| Formula | Space group | measured | Method | Remark | ΘD (elastic) [K] |
|---|---|---|---|---|---|
| Ti2Si3C5 | No. 160 | - | DFT (PBEsol) | - | 695.4 |
| In2AlP2As | P3m1 | - | DFT (r2SCAN) | - | 328.1 |
| YZn | No. 166 | YZn (Pm-3m): Debye temperature 307 K (from the elastic constants, on a single crystal) | PET-OMAD-S (machine-learned potential) | - | 193.7 |
| ZnP4 (zinc tetraphosphide) | No. 14 | - | DFT (r2SCAN) | - | 432.0 |
| Li4H3O3I | No. 11 | - | PW91 | - | 271.4 |
| NiFe2 | C2/m | NiFe2 (alloy, Fm-3m): Debye temperature 372.7 K (from elastic constants, from ultrasonic elastic constants at 298 K) | MEAM (force field) | doubtful: it relaxed to a cell whose proportions differ from the given one's by over 8% | 393.1 |
| PbHgTe2 | No. 166 | - | optB88-vdW | - | 125.1 |
| Mg3CdZn2Te6 | P3m1 | - | DFT (PBEsol) | - | 183.9 |
| alpha-GeTe | R3m | Debye temperature 205 K (trigonal, distorted NaCl, calorimetric, three-dimensional Debye fit, 50 K to room temperature) | DFT (PBE) | - | 220.0 |
| ZrSe2 | P21/c | - | r2SCAN+D3(BJ) | - | 282.1 |
| BeZnTe2 | No. 156 | - | DFT (PBEsol) | - | 263.9 |
| InAlO3 | No. 161 | - | DFT (PBE) | - | 599.9 |
| HgZn3S2Se2 | No. 156 | - | PBE+D4 | - | 241.3 |
| Sn3N4 | P31c | - | DFT (PBEsol) | - | 358.9 |
| In3Al2As3Sb2 | R3m | - | PET-OMat-S (machine-learned potential) | - | 242.2 |
| In2AlSb3 | No. 156 | - | revPBE+D3(BJ) | - | 216.2 |